Calculations on trigonal HfNb5N6 (space group P-31m, No. 162) with PBE yield a V/N of 11.1 Å³ per atom. With PET-OMat-S (machine-learned potential), we obtain for tetragonal Ga2Cu (space group P4/mmm, No. 123) a V/N of 17.0 Å³ per atom. Measurements on it find a volume of 15.59 Å³/atom (diffraction). With PBEsol, we obtain for a sheet of Cr4S3OBr4 a cell parameter a of 6.836 Å, a b lattice parameter of 8.995 Å, an average nearest-neighbor distance of 2.283 Å, a thickness between the outermost atoms of 5.604 Å, a minimum first-shell coordination distance d_min of O of 2.063 Å and a longest center-to-vertex distance in the O coordination polyhedron of 2.154 Å. With MACE-MPA-0 (machine-learned potential), we obtain for CaGa2C2 (space group P2/m) a formation energy of 0.45 eV per atom. With PET-OMat-S (machine-learned potential), we obtain for rhombohedral Li2SnWS6 (space group R3, No. 146) a formation energy of -0.64 eV per atom. With PBEsol, we obtain for NaLiAs2F12 (space group R-3m) (remark: doubtful) a directionally averaged hole effective mass (harmonic mean) of 4.819 m_0. With MACE-MPA-0 (machine-learned potential), we obtain for rhombohedral scandium aluminate (space group R32, No. 155) (R32 site ordering, fraction of unlike pairs = 88%) a shear modulus (VRH average) of 90.78 GPa, a Hill-averaged Young's modulus of 235.8 GPa, a c11 of 354.0 GPa, a c12 of 158.1 GPa, a c13 of 104.3 GPa and a c33 of 324.3 GPa. In experiments on ScAlO3 (perovskite, Pnma), the shear modulus is 140 GPa (isotropic aggregate value). Calculations on spinel copper thiochromite (initial space group I41/amd) with LDA yield a net magnetic moment μ of 0.72 μB/atom. Measurements on CuCr2S4 (Fd-3m) find a saturation moment per atom of 0.654 μB (spinel, 4 K). Calculations on monoclinic PtNi3GeSi3 (space group Pm, No. 6) (under uniaxial strain of +2.4% in the [010] direction, other dimensions fixed) with PBE yield a DOS near EF (about ±0.2 eV) of 0.306 states/eV per atom. With r²SCAN, we obtain for Ca2SO (space group P4/mmm) (remark: doubtful: it includes the strain energy of another functional's geometry) a formation energy of -2.55 eV per atom. With MACE-MPA-0+D3(BJ) (machine-learned potential), we obtain for Ba2ZrTiO6 (space group P4mm) (-1.2% biaxial strain in the (001) plane) a V/N of 13.9 Å³ per atom. With r2SCAN+rVV10, we obtain for zinc-blende tin carbide a formation energy of 0.68 eV per atom. With PBEsol, we obtain for orthorhombic Zr2WVO8 (space group Cmmm, No. 65) ((001) biaxial strain, ε = -1%) a DOS near EF (about ±0.4 eV) of 0.454 states/eV per atom, a spin polarization near the Fermi level of 75.75 %, a maximum local spin moment of 1.621 μB, an energy relative to the unstrained structure of 1.641 meV/atom and a mean in-plane stress (negative in compression) of -1.887 GPa. Calculations on orthorhombic CsAgCl2 with PBEsol yield an average electron effective mass of 0.37 m_0. With r²SCAN, we obtain for CsInI4 (space group Cmmm) a density of 4.029 g/cm3, an average nearest-neighbor distance of 3.051 Å, a cell parameter a of 11.65 Å, a b lattice parameter of 11.84 Å, a c-axis lattice parameter of 4.515 Å and a mean distance between the indium site and the 6 closest atoms of 2.968 Å. With optB88-vdW, we obtain for InGa3Se3S (space group P3m1) (-1% biaxial strain in the (0001) plane) a directionally averaged hole effective mass (harmonic mean) of 0.243 m_0.